Simulation summary

When MnSrGe [P4/nmm] is calculated with r2SCAN+rVV10, the average vibrational frequency of the strontium atoms is 114 1/cm, the average vibrational frequency of the manganese atoms is 161 1/cm and the average vibrational frequency of the germanium atoms is 145 1/cm.
When DyTiO3Cl [C2/m] (at 300 K) is calculated with r²SCAN, the median vg of heat-carrying phonons along the direction of lowest κ is 1.6 km s⁻¹ and the median relaxation time of heat-carrying phonons along the lowest-κ direction is 12 ps.
When NiGa2TeO6 [C2/c] (at 600 K) is calculated with r2SCAN+U, the upper cut-off frequency enclosing 50% of the integrated spectral thermal conductivity κ(ω) for 100 nm grains is 69 1/cm and the upper cut-off frequency enclosing 90% of the integrated spectral thermal conductivity κ(ω) for 100 nm grains is 201 1/cm.
When Ho₃CeS₆ [P2₁/m] (at a temperature of 600 K) is calculated with r²SCAN, the median mean free path Λ of thermal energy carriers is 19 nm, the median group velocity of heat-carrying phonons is 2.2 km s⁻¹ and the median phonon scattering time for heat-carrying modes is 8.5 ps.
We ran r²SCAN on Zn₃MgS₄ [P-43m] and found that its VBM shift per unit temperature at 300 K excluding lattice expansion is 0.22 meV/K, its fixed-lattice zero-point renormalisation of the valence band edge is 69 meV and its valence band edge shift at 300 K (fixed lattice) is 109 meV.
We ran r2SCAN+rVV10 on Sr4BiAsO [I4mm] (at 300 K) and found that its a-axis lattice thermal conductivity of a single 100 nm grain is 1.6 W/m·K, its lattice thermal conductivity κL of an individual 100 nm crystallite along the b axis is 1.6 W/m·K and its intragranular κ_lat along the c axis (grain size 100 nm) is 1.0 W/m·K.
When In6Se7 [P21/m] is calculated with r2SCAN + SOC (remark: The undoped crystal's own electrons and holes change the coefficient by 10 μV/K or more up to 10¹⁹ per cm³ at 300 K, up to 10¹⁹ at 600 K and up to 10²⁰ at 900 K, and the second set's often at heavier doping and lower temperature too. Those values, of which some even have their sign reversed, hang on the gap, and on giving electrons and holes the same relaxation time. r2SCAN usually makes a gap too narrow. HSE06 gives these bands a gap of 0.30 eV), the thermopower S at 300 K (undoped, direction of third-highest electrical conductivity) is -85 μV/K, the thermopower S at 600 K (undoped, direction of third-highest electrical conductivity) is -120 μV/K and the thermopower S at 900 K (undoped, direction of third-highest electrical conductivity) is -164 μV/K.
We ran r2SCAN+U on WVSr₂O₆ [C2/m] and found that its volume is 12 Å3/atom.
When GaBa₃O₄F [I4/mcm] is calculated with r²SCAN, the average vibrational frequency of the barium atoms is 102 1/cm, the average vibrational frequency of the gallium atoms is 249 1/cm, the average vibrational frequency of the oxygen atoms is 334 1/cm and the average vibrational frequency of the fluorine atoms is 227 1/cm.
We ran r²SCAN on K3B6O10Br [R3m] and found that its clamped-ion dielectric permittivity ε(∞) is 2.49, its ionic dielectric constant ε_ion is 2.56, its refractive index n is 1.58, its linear birefringence is 0.046, its R (below Eg) is 0.050 and its αel is 20.7 Å³ per formula unit. In experiments on it, the size of the birefringence is 0.046 (single crystal, at 1064 nm).
When holes in Cu₄BaS₃ [Cmcm] is calculated with HSE06 + SOC, the S (600 K, doping 1e+18 cm⁻³) is 539 μV/K, the S (600 K, doping 1e+19 cm⁻³) is 342 μV/K, the S (600 K, doping 1e+20 cm⁻³) is 160 μV/K and the S (600 K, doping 1e+21 cm⁻³) is 53 μV/K.
When holes in GaSr₂GeP [P2₁/m] is calculated with HSE06 + SOC, the S (600 K, doping 1e+18 cm⁻³) is 241 μV/K, the S (600 K, doping 1e+19 cm⁻³) is 268 μV/K and the S (600 K, doping 1e+20 cm⁻³) is 114 μV/K.
When In2SbP [I-42d] is calculated with r2SCAN+rVV10, the average vibrational frequency of the indium atoms is 117 1/cm, the average vibrational frequency of the antimony atoms is 126 1/cm and the average vibrational frequency of the phosphorus atoms is 281 1/cm.
We ran r²SCAN on WLi₄O₅ [P-1] and found that its energy above the hull (EAH) is 0.0 meV per atom, its E_coh per atom is 5.24 eV atom⁻¹, its density is 5.48 g/cm3 and its formation enthalpy with spin-orbit coupling is -2.388 eV atom⁻¹.
When CaFeO2Cl [C2/m] is calculated with r2SCAN+U, the volume is 16 Å3/atom. As measured, CaFeO2Cl (C2/m) has a volume of 16.21 Å³/atom (diffraction).
We ran HSE06 + SOC on electron transport in SnHgAg₂S₄ [I-42m] and found that its S (900 K, doping 1e+18 cm⁻³) is -390 μV/K, its S (900 K, doping 1e+19 cm⁻³) is -207 μV/K and its S (900 K, doping 1e+20 cm⁻³) is -77 μV/K.